- TiHfSr2O6 (Pmm2): DFT-PBEsol length of lattice vector a 4.013 Å, lattice parameter b 7.932 Å, lattice parameter c 4.073 Å, mass density 6.373 g/cm³, average nearest-neighbor distance ⟨dNN⟩ 2.081 Å
- PbSi3C4 (Amm2): revPBE+D3(BJ) electron band mass 0.30 m₀
- BaCu2SnSe4 (Ama2), -1.6% biaxial strain in the (100) plane: DFT-PBE length of lattice vector a 11.36 Å, lattice parameter b 11.24 Å, lattice parameter c 6.739 Å, mass density 5.396 g/cm³, average nearest-neighbor distance ⟨dNN⟩ 2.577 Å, shortest Se–neighbor distance in the first coordination shell 2.436 Å; vs experiment: BaCu2SnSe4 (Ama2): a = 11.101 Å (single crystal, 296 K, single-crystal X-ray diffraction, on the paper's own axes); unstrained BaCu2SnSe4 (orthorhombic, Ama2): density = 5.555 g/cm³ (X-ray density)
- NaLaO2 (R-3m): DFT-PBE volume 17 Å³ per atom